Calculated properties

Crystal	Space group	Case	Method	Remark	Volume [Å³ per atom]	measured
Na2CdGeTe2Se2	C2, #5	-	BLYP+D3(BJ)	doubtful: it relaxed to a cell whose proportions differ from the given one's by over 8%	26.8	-
D022 VPt3	-	-0.75% [110] uniaxial strain	SOGGA11	-	14.7	unstrained VPt3 (I4/mmm): volume = 14.36 Å³/atom (diffraction)
MoRu3Ge2	P4/mmm, #123	-	PBEsol	-	13.7	-
LuZnAsO	R-3m, #166	-	PBEsol	-	16.4	-
CuYTe2	I-42d, #122	-	PBEsol	-	31.9	-
BaGeF6	R-3	-	PET-MAD-S 1.6 (machine-learned potential)	-	15.0	BaGeF6 (R-3m): volume = 13.63 Å³/atom (diffraction)
In3AlSbN3	Pmm2, #25	-	PET-OMAD-S (machine-learned potential)	-	17.8	-
FrBiBr6	R-3, #148	-	SOGGA	-	34.8	-
RuPtAl2	P4/mmm, #123	-	AM05+SOC	-	13.5	-
ilmenite-type ZnSnO3	R-3, #148	-	MACE-MPA-0 (machine-learned potential)	-	11.9	-
MgCd4S5	I-4	-	PET-OMAD-S+D3(BJ) (machine-learned potential)	-	23.6	-
MgZn5CdO7	Cm, #8	-	PBEsol	-	12.3	-
Sc2RuIn	P4/mmm, #123	under 1.5 GPa pressure	r²SCAN	-	19.1	Sc2RuIn (P4/mmm) at ambient pressure: volume = 19.23 Å³/atom (293 K, diffraction)
Ti2RhN	R-3m, #166	-	HSE06	-	12.1	-
Ga2Al2N3As	Cmm2	-	r²SCAN+D4	-	13.3	-
In2Al4AsSb5	P3m1, #156	-	PBEsol	-	29.8	-
Re2CoSn3	Cmmm, #65	-	HSEsol	-	18.6	-
CaRuAl2	P4/mmm, #123	-	PBEsol	-	17.8	-
In6NP5	P3m1, #156	-	r²SCAN	-	24.0	-
ordered CaAs0.25P2.75	P1, #1	under biaxial strain of -2% in the (100) plane	PBEsol	-	20.5	-
MgCu2GeTe4	I-42m, #121	-	PBEsol	-	27.8	-
ZnAl2SeTe3	P1, #1	-2.25% [001] uniaxial strain	PET-MAD-S 1.6+D3(BJ) (machine-learned potential)	-	28.3	-
YAu5	F-43m, #216	-	optPBE-vdW	-	20.2	-
RbLiCu2Br4	I222	-	HSEsol	-	28.7	-